Computed values

Crystal & Space group & Method & Remark & Calculated VBM–CBM gap [eV] & measured \\
\hline
KSbP₂S₆ & #4 & HSE06 & - & 3.17 & band gap = 2.9 eV (powder, 295 K, UV-vis diffuse reflectance) \\
Pr₃Au₃Bi₄ & #220 & HSE06 & 4f levels left out & 0.70 & - \\
angelellite (Fe₄O₃(AsO₄)₂) & - & r2SCANh & - & 2.81 & - \\
AgZnInTe₃ & #8 & HSE06 & - & 0.97 & - \\
La₃Ni₂In₃ & #12 & r2SCAN & - & 0.00 & - \\
SrZrSi₂O₇ & #14 & HSE06 & - & 6.73 & - \\
Ca2SbH & P4/nmm & HSE06 & - & 1.00 & - \\
Ge₃TeSe₂ & #156 & rev-vdW-DF2 & - & 0.51 & - \\